DFT results

When TiSiO4 (titanium orthosilicate) (P21, No. 4) is calculated with PBEsol, the average volume per atom is 17.5 Å³/atom.

We ran r²SCAN+D3(BJ) on SnSc6Te10 (R-3m) (+3% biaxial strain in the (0001) plane) and found that its average volume per atom is 31.4 Å³/atom.

We ran LDA on rock-salt yttrium antimonide and found that its average volume per atom is 27.8 Å³/atom. When it is measured, the volume is 29.28 Å³/atom (diffraction).

When brannerite-type zinc metavanadate (ε_[001] = +2%, uniaxial) is calculated with r2SCAN, the average volume per atom is 11.2 Å³/atom. In experiments on unstrained ZnV2O6 (C2), the volume is 11.07 Å³/atom (diffraction).

We ran mBEEF on γ-molybdenum monocarbide (P-6m2, No. 187) (-0.75% biaxial strain parallel to (0001)) and found that its average volume per atom is 10.1 Å³/atom.

We ran LDA on YFeB (P4/nmm) (+3% biaxial strain in the (001) plane) and found that its average volume per atom is 15.3 Å³/atom.

When CdMnSn (P4/nmm, No. 129) is calculated with r²SCAN+rVV10 (remark: not the ground state), the average volume per atom is 21.2 Å³/atom.

When CaMnF6 (P312, No. 149) is calculated with MACE-MPA-0 (machine-learned potential), the average volume per atom is 14.5 Å³/atom.